[r2SCAN+rVV10] Cu2CdTe3O8Cl2 (P2/c): magnetization M = 0.00 μB per atom
[r2SCAN meta-GGA] Pd5Au2 (C2/c): magnetization M = 0.18 μB per atom
[r2SCAN+U] GaCrSnO6 (P42nm): magnetization M = 0.11 μB per atom
[r2SCAN meta-GGA] Y2BiIrO8 (Cmmm): magnetization M = 0.00 μB per atom
[r2SCAN+U] CoF2 (Pbcn): magnetization M = 0.00 μB per atom
[r2SCAN+rVV10] CsNaIrCl6 (P312): magnetization M = 0.00 μB per atom
[r2SCAN+U+rVV10] (NH4)2MoCl6 (C2/m): magnetization M = 0.00 μB per atom
[r2SCAN+U] CoO (R-3m): magnetization M = 0.00 μB per atom
[r2SCAN+rVV10] Hg2USe2 (C2/m): magnetization M = 0.50 μB per atom
[r2SCAN meta-GGA] Gd2PdSi3 (P6/mmm): magnetization M = 1.22 μB per atom
[r2SCAN meta-GGA] NiPt3 (Cmmm): magnetization M = 0.41 μB per atom
[r2SCAN+U] RbTlNpF6 (P-31c): magnetization M = 0.33 μB per atom
[r2SCAN meta-GGA] HfNbZn4 (F-43m): magnetization M = 0.00 μB per atom
[r2SCAN meta-GGA] NaEuAsS4 (Ama2): magnetization M = 0.00 μB per atom
[r2SCAN meta-GGA] K2ScPuO4 (P2/m): magnetization M = 0.00 μB per atom
[r2SCAN+U] Mg2Cr3O8 (P63mc): magnetization M = 0.46 μB per atom
[r2SCAN meta-GGA] RbNa2HgF8 (P-1): magnetization M = 0.00 μB per atom
[r2SCAN meta-GGA] Sr7Al3N2 (Cmmm): magnetization M = 0.00 μB per atom
[r2SCAN meta-GGA] Ru2ZnGe (P4/mmm): magnetization M = 0.16 μB per atom
[r2SCAN meta-GGA] WFe4Pt (F-43m): magnetization M = 1.44 μB per atom
[r2SCAN meta-GGA] Ba6Fe8S15 (I4/m): magnetization M = 0.00 μB per atom
[r2SCAN+U] K3CaNi2F9 (P-3m1): magnetization M = 0.00 μB per atom
[r2SCAN meta-GGA] Li8NpS6 (R-3): magnetization M = 0.20 μB per atom
[r2SCAN meta-GGA] Ni3SnSe2S2 (C2): magnetization M = 0.00 μB per atom
[r2SCAN+U] quadruple perovskite LaCu3Mn4O12: magnetization M = 0.50 μB per atom
[r2SCAN meta-GGA] Ca12Pd6Sn (Im-3): magnetization M = 0.07 μB per atom
[r2SCAN meta-GGA] VFeCoGe (F-43m): magnetization M = 0.50 μB per atom [expt.: VFeCoGe (alloy, Im-3m): saturation moment per atom = 0.4481 μB (100 K, magnetization isotherm to 3 T)]
[r2SCAN+rVV10] Rb2U2PuTe6 (C2/m): magnetization M = 0.00 μB per atom
[r2SCAN meta-GGA] Ti4PdIn5 (P4/mmm): magnetization M = 0.00 μB per atom
[r2SCAN meta-GGA] Cd2RhF8 (C2/m): magnetization M = 0.09 μB per atom
[r2SCAN+rVV10] Rb3Pb2PuS6 (C2/m): magnetization M = 0.00 μB per atom
[r2SCAN+rVV10] FrCuAmS3 (Cmcm): magnetization M = 0.00 μB per atom